DFT results

- NaCuSe (sodium copper selenide) in P4/nmm, neutral Se vacancy defect, 24-atom supercell: rSCAN theoretical largest gap near E_F 1.075 eV, theoretical HOMO-LUMO gap 1.075 eV
- Mg2CdZn3O6 (magnesium cadmium zinc oxide) in P31m: WC (remark: doubtful: it includes the strain energy of another functional's geometry) CdZnO2–MgZnO2 mixing energy (P3m1 endmembers as reference) -10.56 meV per atom
- Fe3Pt4Ni5 in Pmmm, Zn substituting for Pt (site 1 of 2), 25% Zn: r²SCAN+rVV10 density of states N(E) averaged over approximately E_F ± 0.4 eV 0.611 states/eV per atom, DOS spin polarization near E_F -53.48 %, total magnetic moment per cell 14.46 μ_B, maximum atom-resolved spin moment 3.383 μ_B
- MgCd4STe4 in Cm, (0 1 0) facet, 9.1 Å thick film: MACE-MPA-0 (machine-learned potential) specific surface energy 0.19 J m⁻²
- GaAl3N4 (gallium aluminum nitride) in P3m1, with +3% equibiaxial strain applied parallel to (0001): PBEsol a 3.224 Å, c lattice constant 9.903 Å
- Ba4HfZrSn2O12 in I4/mmm: SCAN theoretical energy band gap 2.51 eV
- Ti3Mo3Al2C4 (titanium molybdenum aluminum carbide) in P3m1, Sn replacing Al (next to 6 Al and 6 Mo), doped with 25% tin: r²SCAN density of states N(E) averaged over approximately E_F ± 0.4 eV 0.442 states/eV per atom
- FePtNi2 in Cmmm, Pd substituting for Ni, 12.5% Pd: PBEsol density of states N(E) averaged over approximately E_F ± 0.4 eV 1.017 states/eV per atom, DOS spin polarization near E_F -52.16 %, total magnetic moment per cell 17.94 μ_B, maximum atom-resolved spin moment 2.945 μ_B
- BiSbSe3, freestanding sheet: RPBE (remark: doubtful) valence band maximum below the vacuum level 5.56 eV
- NaPtInPb in F-43m, (110) surface, 4.9 Å film: PBEsol density of states N(E) averaged over approximately E_F ± 0.2 eV 0.403 states/eV per atom
- TaW2MoS8 (tantalum tungsten molybdenum sulfide) in P1: PBE+D3(BJ) W3MoS8–Ta3MoS8 mixing energy (Cm endmembers as reference) -1.388 meV per atom
- Fe-Pt-Pd compound Fe6PtPd in P4/mmm: PBEsol density of states N(E) averaged over approximately E_F ± 0.4 eV 1.144 states/eV per atom, DOS spin polarization near E_F -38.97 %, maximum atom-resolved spin moment 2.655 μ_B
- θ-alumina in C2/m, (0 0 1) facet, 10.9 Å thick film: PBEsol theoretical minimum vertical band gap 2.784 eV [lab value: bulk Al2O3 (R-3c): band gap 8.8 eV]
- rhombohedral antimony in R-3m: PW91 V/N 32.5 Å^3/atom [lab value: volume 30.20 Å³/atom (diffraction)]
- In2AsSb in P3m1: MACE-MPA-0 (machine-learned potential) formation enthalpy -0.17 eV per atom
- cubic PbTiO3 in Pm-3m: MACE-MPA-0 (machine-learned potential) V/N 12.6 Å^3/atom [lab value: PbTiO3 (P4mm): volume 12.66 Å³/atom (90 K, diffraction)]
- stishovite (silica) in P42/mnm, Ge replacing Si, 1/8 substitution: HSE06@PBE theoretical largest gap near E_F 6.833 eV, theoretical HOMO-LUMO gap 6.833 eV [lab value: undoped SiO2 (P42/mnm): optical gap 8.75 eV (single crystal, 290 K, optical absorption threshold)]
- tantalum pentoxide (Ta2O5) in Pmmn, Mo replacing Ta, doped with 12.5% molybdenum: PBE (remark: doubtful) theoretical largest gap near E_F 1.264 eV [lab value: undoped Ta2O5 (phase not stated): band gap 3.9 eV]
- Pt-Au-Ag compound Pt3AuAg in P-1: PBEsol formation enthalpy 0.04 eV per atom
- GeBiSbTe4 in R3m: LDA elastic stiffness coefficient c33 55.12 GPa, elastic stiffness coefficient c44 37.51 GPa
- KNaBi8O12I2 in Immm: PBE V/N 27.1 Å^3/atom
- rutile tin dioxide, (0 0 1) facet, 6.4 Å thick film: PBE+D3(BJ) (remark: doubtful: it includes the strain energy of another functional's geometry) specific surface energy 1.97 J m⁻²
- Ti2HfCN2 in Imm2, neutral N vacancy defect (site 1 of 2), supercell size: 30 atoms, reference: pure elements: PBEsol defect formation enthalpy ΔH_f 2.78 eV
- HfTi3N2 in Pmn21, C substituting for N (next to 2 Hf and 4 Ti), 12.5% C: r²SCAN density of states N(E) averaged over approximately E_F ± 0.4 eV 0.471 states/eV per atom
- Rb2PtCl3Br3 in R3m: PBE Hill-averaged shear modulus G_H 5.35 GPa, Young's modulus (Voigt–Reuss–Hill average) 13.61 GPa, elastic stiffness coefficient c11 17.57 GPa, elastic stiffness coefficient c12 6.44 GPa, elastic stiffness coefficient c13 5.82 GPa, elastic stiffness coefficient c33 18.22 GPa
- MoCoNiSi6 (molybdenum cobalt nickel silicide) in I4mm, (1 0 0) facet, 5.5 Å thick film: PBE (remark: doubtful: the cell's symmetry or starting geometry may have kept it from a lower structure) specific surface energy 1.46 J m⁻²
- Li2O in Fm-3m: PBE0 theoretical largest gap near E_F 7.392 eV, theoretical HOMO-LUMO gap 7.392 eV [lab value: band gap 8.0 eV]
- Sc2AlN3 (scandium aluminum nitride) in Cmc21, Pb replacing Al, 1/6 substitution: PBE (remark: doubtful: it includes the strain energy of another functional's geometry) energy of substitution 6.04 eV
- Pd2Ni3Ir3Si8 (palladium nickel iridium silicide) in Cm: RPBE density of states N(E) averaged over approximately E_F ± 0.4 eV 0.262 states/eV per atom
- NaAgCl2 (sodium silver chloride) in P2/m, neutral Na vacancy defect (site 2 of 2), 24-atom supercell: PBE average nearest-neighbor outward relaxation at the defect site 0.058 Å, maximum change in position of a host atom 0.228 Å
- Hf3N2 (hafnium nitride) in R3m, (11-20) facet, 8.0 Å thick film: PBE mean nearest-neighbour distance 2.135 Å, slab thickness d between the centres of the outermost atoms 6.450 Å, min. internuclear distance 2.019 Å
- K3AuO in Pm-3m: LAK V/N 28.9 Å^3/atom [lab value: volume 28.78 Å³/atom (diffraction)]